1T-Se2Sn; r2SCAN; computed bandgap energy: 0.92 eV; vs observed: band gap = 1.0 eV (n-type)
trigonal Hg5Se5SnTe [P3m1]; r2SCAN; computed bandgap energy: 0.00 eV
tetragonal Ga3N4Y [I-42m], on the lattice of InGa3N4; HSE06; computed bandgap energy: 3.16 eV
Ba4Ge3O10 [I4/mmm], on the lattice of Ba4Sn3O10; HSE06; computed bandgap energy: 1.28 eV
tetragonal ordered Mg0.8Cd0.2O [I4/m]; PBEsol; computed bandgap energy: 2.33 eV
rhombohedral ordered CdS0.2Te0.8 [R3m], -0.8% uniaxial strain along [1-100]; HSE06; computed bandgap energy: 1.11 eV
SrPdZn [P-6m2]; HSE06; computed bandgap energy: 0.00 eV
orthorhombic MnPt2 [Immm]; HLE17 (remark: not the ground state); computed bandgap energy: 0.00 eV
TiSnTaSe6 [P3m1], -1% biaxial strain in the (10-10) plane; HSE06+D3(BJ); computed bandgap energy: 0.00 eV
BeAu2SnS4 [I-4]; B1WC; computed bandgap energy: 0.91 eV
Au2AlGaS4 [I-4]; r2SCAN; computed bandgap energy: 0.84 eV
tetragonal AlNbO4 [I4_1md]; HSE06; computed bandgap energy: 3.76 eV
hexagonal BK3O3 [P6_3/m]; PBEsol; computed bandgap energy: 1.61 eV
tetragonal AuCuIn4Sc6 [I4/mmm]; r2SCAN; computed bandgap energy: 0.00 eV
NaCl-type PSn; HSE06; computed bandgap energy: 0.00 eV
orthorhombic Co6GeSi2Zn3 [Cmmm]; HISS; computed bandgap energy: 0.00 eV
hexagonal Ir3Ta [P6_3/mmc]; HSE06; computed bandgap energy: 0.00 eV
monoclinic Ca2InO6Sb [C2/m], +1.6% biaxial strain in the (100) plane, other dimensions held; HSE06; computed bandgap energy: 3.58 eV; vs observed: unstrained Ca2InO6Sb (P21/c): band gap = 4.5 eV (powder, diffuse reflectance)
rhombohedral Sb [R-3m], +3% biaxial strain in the (10-10) plane; HSE12s; computed bandgap energy: 0.00 eV; vs observed: unstrained Sb (amorphous): band gap = 0.1 eV
Mn3FeAl4 [P4/mmm], +1.5% biaxial strain in the (110) plane; LDA; computed bandgap energy: 0.00 eV
orthorhombic GeMoSi [F222]; TM; computed bandgap energy: 0.00 eV
orthorhombic Be2SnTe5Zn2 [Imm2]; HSE06; computed bandgap energy: 1.08 eV
Be5STe4 [R3m]; r2SCAN; computed bandgap energy: 2.09 eV
monoclinic Ge4VW [C2/m]; N12; computed bandgap energy: 0.00 eV